Computed values

BaBe₂(BO₃)F₃ (P6₃) was studied in r2SCAN meta-GGA, where its bulk modulus equals 70 GPa. Within r2SCAN meta-GGA, Co₃Ir (P6₃/mmc) is found to have a bulk modulus of 247 GPa. Within r2SCAN meta-GGA, Ag3Zn (P63/mmc) is found to have a bulk modulus of 105 GPa. TiTa₈W₂ (C2/m) was studied in r2SCAN meta-GGA, where its bulk modulus equals 206 GPa. CrRh₂Pt₈ (C2/m) was studied in r2SCAN meta-GGA, where its bulk modulus equals 245 GPa. Within r2SCAN meta-GGA, Sc₅Co₂Al₄ (Pbam) is found to have a bulk modulus of 90 GPa. cadmium diarsenide (Pna2₁) was studied in r2SCAN+rVV10, where its bulk modulus equals 53 GPa. Within r2SCAN+rVV10, Rb₂TiSe₂S (P-1) is found to have a bulk modulus of 18 GPa. Within r2SCAN meta-GGA, TbCuS₂ (P2₁/c) is found to have a bulk modulus of 88 GPa. YScS₂ (R3m) was studied in r2SCAN meta-GGA, where its bulk modulus equals 99 GPa. HfFe₂Si₂ (Pbcm) was studied in r2SCAN meta-GGA, where its bulk modulus equals 171 GPa. Ti₈CN₂ (C2/m) was studied in r2SCAN meta-GGA, where its bulk modulus equals 167 GPa. Within r2SCAN meta-GGA, Ba₂ScGaO₅ (Imma) is found to have a bulk modulus of 115 GPa. Within r2SCAN meta-GGA, RhAg₄Zn₅ (P4/mmm) is found to have a bulk modulus of 117 GPa. Within r2SCAN meta-GGA, perovskite sodium antimonate (Pnma) is found to have a bulk modulus of 150 GPa. SbOF (Pbca) was studied in r2SCAN+rVV10, where its bulk modulus equals 30 GPa. Ir4Ag2B3 (Amm2) was studied in r2SCAN meta-GGA, where its bulk modulus equals 221 GPa. WPt₁₂Al₃ (P4/mmm) was studied in r2SCAN meta-GGA, where its bulk modulus equals 251 GPa. Within r2SCAN+rVV10, Bi2SbAs (R3m) is found to have a bulk modulus of 32 GPa. Ce₃TiSb₅ (P6₃/mcm) was studied in r2SCAN+rVV10, where its bulk modulus equals 65 GPa. ZnMnSn₂O₆ (R3) was studied in r2SCAN+U, where its bulk modulus equals 162 GPa. Y₆PS₅ (C2/m) was studied in r2SCAN meta-GGA, where its bulk modulus equals 95 GPa. Zr3BBi (Cmcm) was studied in r2SCAN meta-GGA, where its bulk modulus equals 118 GPa. Within r2SCAN meta-GGA, ordered inverse spinel magnesium orthotitanate is found to have a bulk modulus of 160 GPa. As measured, Mg2TiO4 (cubic inverse spinel, Fd-3m) has a bulk modulus of 152 GPa (ultrasonic measurements). Within r2SCAN meta-GGA, CrCoGe (P63/mmc) is found to have a bulk modulus of 165 GPa. Within r2SCAN meta-GGA, MgIn4 (P4/mmm) is found to have a bulk modulus of 44 GPa. Within r2SCAN+rVV10, 1T-titanium diselenide is found to have a bulk modulus of 36 GPa. SrHfSi2O7 (C2) was studied in r2SCAN meta-GGA, where its bulk modulus equals 145 GPa. Within r2SCAN meta-GGA, Y₃RhIr₂Zn₂In (Amm2) is found to have a bulk modulus of 116 GPa. Within r2SCAN meta-GGA, LaRuIrP₂ (P4/nmm) is found to have a bulk modulus of 172 GPa. SrMg2Cu2Sn2 (R-3m) was studied in r2SCAN meta-GGA, where its bulk modulus equals 44 GPa. Within r2SCAN meta-GGA, YNb3(PO4)6 (R3) is found to have a bulk modulus of 56 GPa.